Task: estimate the DFT (r2SCAN) result for CrPt12Sn3 (P4/mmm).
Answer: volume 15.9 Å³/atom

Task: estimate the r2SCAN+U result for ZnVF₆ (C2/m).
Answer: energy above hull 5 meV/atom and density 3.66 g/cm³

Task: estimate the DFT (r2SCAN) result for Bi₂HgNpO₈ (Cmmm).
Answer: resistivity times mean free path along worst axis 63.7 ×10⁻¹⁶ Ω m²

Q: What does DFT (r2SCAN) give for Ti4C2S (Cmcm)?
A: The formation energy is -1.10 eV/atom.

Task: estimate the DFT (r2SCAN) result for LaAu₂GaAl (P4/nmm).
Answer: volume 20.8 Å³/atom

Task: estimate the DFT (r2SCAN) result for Ti2Mn2RhIrSi2 (P-4m2).
Answer: formation energy -0.73 eV/atom

Q: What does r2SCAN+rVV10 give for AgBrCl (Cm)?
A: The computed band gap is 0.00 eV.

Q: What does r2SCAN+U give for CaV₂O₄ (Fddd)?
A: The volume is 12.0 Å³/atom.
Experimentally, CaV2O4 (Pnma) has a volume of 10.54 Å³/atom (diffraction).